Calculated properties

Calculations on CaGeNi<sub>5</sub>Si<sub>2</sub> (Cmcm) with r2SCAN yield a mass per unit volume of 6.13 g/cc, an energy relative to competing phases of -2 meV/atom, a cohesive energy E<sub>c</sub> of 4.84 eV per atom and a total density of states (TDOS) at E<sub>F</sub> of 0.44 per eV per atom.
Calculations on FeNF3 (I41md) with r2SCAN+U yield an energetic preference for ferromagnetism over the lowest-lying alternative ordering of -85 meV per magnetic atom.
Calculations on Bi<sub>4</sub>CsHf<sub>3</sub>Tl (P6/mmm) (non-spin-polarized) with r2SCAN yield a formation energy of -0.2 eV per atom.
With r2SCAN+rVV10, we obtain for Br<sub>3</sub>CdTl (Pnma) a cell volume per atom of 29 Å3/atom. When Br3CdTl (Pnma) is measured, the volume is 29.86 Å³/atom (diffraction).
With r2SCAN, we obtain for GeNiY (Pnma) a calculated bandgap of 0.0 eV.
With r2SCAN, we obtain for CsLiSn2 (Fd-3m) a formation energy of -0.4 eV per atom.
Calculations on Heusler LuPbPd<sub>2</sub> with r2SCAN yield a cell volume per atom of 19 Å3/atom.
With r2SCAN, we obtain for C<sub>4</sub>Mo<sub>3</sub>Re<sub>2</sub> (R3m) a magnetization M of 0.0 μB/atom.
Calculations on CaF<sub>5</sub>Ni (C2/m) with r2SCAN+U yield a maximum atomic magnetic moment μ<sub>max</sub> of 1.71 μB, a J<sub>s</sub> of 0.11 T and an energetic preference for ferromagnetism over the lowest-lying alternative ordering of 0.0 meV per magnetic atom.
Calculations on AgCuCl4 (P21/c) with rev-vdW-DF2 yield a formation energy of -0.5 eV per atom.
Calculations on InSe<sub>2</sub>Y (R-3m) with r2SCAN+rVV10 yield a magnetization M of 0.0 μB/atom.
Calculations on antimony(III) sulfide (Sb<sub>2</sub>S<sub>3</sub>) (Pnn2) with r2SCAN yield a mass per unit volume of 3.98 g/cc, an energy relative to competing phases of 27 meV/atom and a cohesive energy E<sub>c</sub> of 3.07 eV per atom. Measurements on Sb2S3 (Pnma) find a density of 4.6 g/cm³ (293 K) and a cohesive energy of 3.12 eV per atom (heats of formation).
With r2SCAN+rVV10, we obtain for As<sub>3</sub>Be<sub>3</sub>LiNa<sub>2</sub> (P3m1) a formation energy of -0.5 eV per atom.
With r2SCAN, we obtain for CoFe<sub>2</sub>Mn<sub>3</sub> (P3m1) a cell volume per atom of 13 Å3/atom.
With r2SCAN, we obtain for Cl<sub>6</sub>MnRe (R-3) a magnetisation μ_0M computed with the r²SCAN functional of 0.13 T.
Calculations on CsZnBr₃ (Pm3̄m) with r2SCAN+rVV10, under hydrostatic pressure yield a bulk modulus from hydrostatic compression of 36 GPa.
With r2SCAN+rVV10, we obtain for AuCl<sub>2</sub>Cs (Cccm) a mass per unit volume of 5.17 g/cc and a cohesive energy E<sub>c</sub> of 3.14 eV per atom.
Calculations on H<sub>5</sub>K<sub>3</sub>Pt (P4/mbm) with r2SCAN yield a cell volume per atom of 17 Å3/atom.
Calculations on AgLaOS (P4/nmm) with HSE06 yield a calculated bandgap of 2.4 eV.
With PBE, we obtain for baddeleyite-type hafnium dioxide (non-spin-polarized) a cell volume per atom of 12 Å3/atom. As measured, HfO2 (P21/c) has a volume of 11.53 Å³/atom (diffraction).
Calculations on lanthanum titanium trioxide (LaTiO<sub>3</sub>) (R-3c) with PBE yield a modulus of rigidity (G) of 52 GPa and an E of 142 GPa.
With r2SCAN+U, we obtain for F<sub>6</sub>FeNi (P4/mmm) a cell volume per atom of 14 Å3/atom.
Calculations on EuF<sub>6</sub>Sn (Fm-3m) with r2SCAN yield a mass per unit volume of 3.80 g/cc, an energy relative to competing phases of 64 meV/atom, a cohesive energy E<sub>c</sub> of 4.60 eV per atom and a total density of states (TDOS) at E<sub>F</sub> of 0.18 per eV per atom.
Calculations on Bi<sub>2</sub>InTe<sub>4</sub>Tl (R-3m) with r2SCAN+rVV10 yield a cell volume per atom of 34 Å3/atom.
Calculations on beta-KSiH3 (Pnma) with PBE yield a mass per unit volume of 1.41 g/cc, an energy relative to competing phases of -55 meV/atom and a cohesive energy E<sub>c</sub> of 2.58 eV per atom.
Calculations on barium cuprate (BaCuO<sub>2</sub>) (Pnma) with r2SCAN yield a cell volume per atom of 16 Å3/atom.
With r2SCAN, we obtain for B<sub>2</sub>Co<sub>3</sub>Mn<sub>3</sub> (Amm2) a formation energy of -0.3 eV per atom.
With r2SCAN+rVV10, we obtain for ordered Ba<sub>0.5</sub>Sr<sub>0.5</sub>F<sub>2</sub> (P4mm) a mass per unit volume of 5.12 g/cc, an energy relative to competing phases of 70 meV/atom and a cohesive energy E<sub>c</sub> of 5.47 eV per atom.
Calculations on KAg2BS3 (P-1) with r2SCAN+rVV10 yield a calculated bandgap of 1.8 eV.
Calculations on Ba2ScOsO6 (Fm-3m) with PBE yield a formation energy of -2.5 eV per atom.
Calculations on C15 Ni<sub>2</sub>Np with r2SCAN yield a mass per unit volume of 13.18 g/cc, an energy relative to competing phases of -35 meV/atom, a cohesive energy E<sub>c</sub> of 4.86 eV per atom and a total density of states (TDOS) at E<sub>F</sub> of 0.49 per eV per atom.
With r2SCAN, we obtain for bismuth scandium oxide (BiScO<sub>3</sub>) (R-3) a formation energy of -2.5 eV per atom.